Calculated properties

Formula; Symmetry; Case; observed; Theory; Remark; Result
Au5 Sn1; R32, #155; -; -; DFT (r2SCAN); -; density of states within about 0.2 eV of the Fermi level 0.266 states/eV per atom
Al6 Sn1 Zr1; Amm2, #38; -; -; GAM; doubtful; density of states within about 0.2 eV of the Fermi level 0.467 states/eV per atom
Co1 Ge1 Ir1 Si1; Pmn2_1, #31; with the lattice vectors of IrPdGeSi; -; DFT (r2SCAN); -; density of states within about 0.2 eV of the Fermi level 0.719 states/eV per atom
cubic Laves phase SrPt2; -; -; -; WC; -; density of states within about 0.2 eV of the Fermi level 0.690 states/eV per atom
ordered Hf0.5Zr0.5TaGe; I4mm, #107; uniaxial [110] strain of +1%, laterally clamped; -; hybrid DFT (HSE06); -; "density of states within about 0.2 eV of the Fermi level 0.334 states/eV per atom; energy relative to the unstrained cell 2.017 meV/atom; uniaxial stress, positive in tension 3.458 GPa"
TaRhNi4; F-43m; +1.5% biaxial strain in the (001) plane, other dimensions held; -; hybrid DFT (HSE06); -; "density of states within about 0.2 eV of the Fermi level 0.640 states/eV per atom; energy relative to the unstrained cell 9.279 meV/atom; mean in-plane stress, positive in tension 8.046 GPa"
Ge1 Ir1 V6; Pm-3, #200; -; -; DFT (r2SCAN); -; density of states within about 0.2 eV of the Fermi level 0.959 states/eV per atom
Pd2 Pt1; P-3m1, #164; -; -; optB88-vdW; -; "density of states within about 0.2 eV of the Fermi level 2.062 states/eV per atom; mean Fermi velocity 2.865 10⁵ m/s"
ThCr2Si2-type LaCo2P2; I4/mmm, #139; under an applied pressure of 6 GPa; LaCo2P2 (tetragonal ThCr2Si2-type, I4/mmm) at ambient pressure: ordered moment = 0.44 μB (for Co, neutron powder diffraction); r2SCAN+SOC; -; "density of states within about 0.2 eV of the Fermi level 0.558 states/eV per atom; largest spin moment on one atom 0.666 μB; largest orbital moment on one atom, in size 0.014 μB"
Nb3 Ni1; Pm-3n, #223; -; -; DFT (LDA); -; density of states within about 0.2 eV of the Fermi level 1.117 states/eV per atom
L10 AuCu; P4/mmm, #123; uniaxial [100] strain of +2%, laterally clamped; -; rMS-RPBEl; -; "density of states within about 0.2 eV of the Fermi level 0.283 states/eV per atom; mean Fermi velocity 9.698 10⁵ m/s; uniaxial stress, positive in tension 4.081 GPa"
Nb2Pd3; Immm; -; -; HSEsol; -; density of states within about 0.2 eV of the Fermi level 0.555 states/eV per atom
Fe1 Nb1 Ti2 V2; C2/m, #12; (100) in-plane biaxial strain of -1.5%; -; DFT-PBEsol; doubtful: the average over energy may be far from the value at the Fermi level itself, and can even change the other way; density of states within about 0.2 eV of the Fermi level 0.831 states/eV per atom
B20 nickel monosilicide; P2_13, #198; +2.4% uniaxial deformation along [111]; -; AM05; -; "density of states within about 0.2 eV of the Fermi level 0.336 states/eV per atom; energy relative to the unstrained cell 4.071 meV/atom; uniaxial stress, positive in tension 4.707 GPa"
B1 Cu1 Pt2; P-3m1, #164; with the lattice vectors of Pt2AgB; -; DFT (r2SCAN); -; "density of states within about 0.2 eV of the Fermi level 0.255 states/eV per atom; mean Fermi velocity 6.778 10⁵ m/s; Drude plasma energy (mean over directions) 5.057 eV; Drude plasma energy (in the basal plane) 4.701 eV; Drude plasma energy (along c) 5.702 eV; resistivity times mean free path, ρλ (mean over directions) 14.95 10⁻¹⁶ Ω m²"
hexagonal ditungsten trinitride; -; -; -; HSE06+D3(BJ); -; density of states within about 0.2 eV of the Fermi level 0.275 states/eV per atom